DFT results

[r²SCAN] LiLa2CuO2S2 (P-4m2), +0.8% biaxial strain in the (100) plane: energy relative to the unstrained cell = 1.097 meV/atom, mean in-plane stress, positive in tension = 1.270 GPa
[SevenNet-0 (machine-learned potential)] Cu2PbTe3 (#44), lattice parameters set to Cu2SnTe3 values (remark: without LO-TO splitting): highest zone-center phonon = 199 cm⁻¹
[GGA-PBEsol] Sr3CuAg2As3 (#155): bulk modulus = 59 GPa
[MACE-MPA-0+D3(BJ) (machine-learned potential)] Ba3SiO (#74) (remark: without LO-TO splitting): highest zone-center phonon = 291 cm⁻¹
[GGA-PBEsol] InTaO4 (#12), +1.5% [010] uniaxial strain: static dielectric constant = 17.2
[PET-OMAD-S (machine-learned potential)] Cs2MgI4 (#139): elastic constant C11 = 25.27 GPa, elastic constant C12 = 4.23 GPa, elastic constant C13 = 6.90 GPa, elastic constant C33 = 24.63 GPa, elastic constant C44 = -0.04 GPa, highest zone-centre vibration of the computed cell = 185.5 cm⁻¹
[TASK] Cu2GaBTe4 (#82) (remark: doubtful): electron effective mass = 0.25 electron masses
[GGA-PBEsol] CaScS2 (#123), lattice parameters set to CaYS2 values: resistivity times mean free path, ρλ (in the basal plane) = 16.56 10⁻¹⁶ Ω m², resistivity times mean free path, ρλ (along c) = 18.00 10⁻¹⁶ Ω m²
[r²SCAN] NaInPbO4 (#82): density = 5.146 g/cm³, mean distance to the nearest neighbour = 2.093 Å, lattice constant a = 5.427 Å, mean distance from the Pb site to its 4 nearest neighbours = 2.071 Å
[PET-MAD-S 1.6 (machine-learned potential)] CsLuSeTe (#160): volume = 34.5 Å³ per atom
[r²SCAN] Nb5In3 (#65) (remark: without LO-TO splitting): highest zone-center phonon = 239 cm⁻¹
[GGA-PBEsol] SrScAgTe3 (#63) (remark: doubtful: the gap is so narrow that the bands may be inverted): hole mass (harmonic mean over directions) = 0.236 m_e
[PET-OMAD-S (machine-learned potential)] RbCdAsBr3Cl3 (#1): volume = 33.0 Å³ per atom
[HSE] GeSi5 (#44), +3% [001] uniaxial strain, lateral dimensions fixed: calculated smallest direct gap = 1.767 eV
[HSE] Rh2In3 (P-3m1), -2.4% uniaxial strain along [0001]: lowest optical phonon at the zone centre (negative if imaginary) = 104.9 cm⁻¹
[SevenNet-l3i5 (machine-learned potential)] Ti8ZnPt3 (C2/m): formation energy = -0.63 eV per atom
[HSE] HfNi2P2 (#164) (remark: doubtful: it includes the strain energy of another functional's geometry): formation energy = -0.92 eV per atom
[optPBE-vdW] Ba2LuPO6 (#225), -0.8% isotropic strain within the (001) plane (remark: without LO-TO splitting): highest zone-center phonon = 728 cm⁻¹
[r²SCAN] Fe4Al3 (#139), +3% [001] uniaxial strain: volume = 12.8 Å³ per atom
[r2SCAN+D4] BaZnOS (#186) (remark: without LO-TO splitting): highest zone-center phonon = 611 cm⁻¹
[r²SCAN] 4H-ZnS (#186), at 5 GPa: volume = 18.5 Å³ per atom; vs measured: ZnS (4-layer polytype, P63mc) at ambient pressure: volume 19.81 Å³/atom (diffraction)
[r²SCAN] BaCuAs2 (#63): formation energy = -0.75 eV per atom
[LDA] MnGaSn (I4mm), +1.5% biaxial strain in the (001) plane: magnetic moment = 0.00 μB per atom
[GGA-PBEsol] MgPbCdO2ICl (#8) (remark: doubtful): hole mass (harmonic mean over directions) = 0.775 m_e
[r²SCAN] Zr3In (#223): density = 7.175 g/cm³, mean distance to the nearest neighbour = 2.905 Å, lattice constant a = 5.644 Å, mean distance from the In site to its 12 nearest neighbours = 3.155 Å
[BEEF-vdW] B2 AuMg (#221): calculated band gap = 0.00 eV
[r²SCAN] GaAlBSb3 (#8): calculated band gap = 0.00 eV
[HSE] Al2AsP (#115): calculated band gap = 1.90 eV
[GGA-PBEsol] SiC (#58), at 3 GPa (remark: without LO-TO splitting): highest zone-center phonon = 963 cm⁻¹; vs measured: SiC (3-layer polytype, F-43m) at ambient pressure: highest zone-centre phonon 795 cm⁻¹ (Raman)
[OFR2] AlB2P3 (#156), +0.75% [0001] uniaxial strain: volume = 14.5 Å³ per atom
[r²SCAN] MgZn3O4 (Cmmm), -1.2% uniaxial strain along [100]: lattice constant a = 5.948 Å, lattice constant b = 8.567 Å, lattice constant c = 3.018 Å, density = 6.143 g/cm³, mean distance to the nearest neighbour = 2.113 Å, shortest distance from O to its first shell of neighbours = 2.101 Å
[GGA-PBEsol] Y2PdSi (#38): bulk modulus = 88 GPa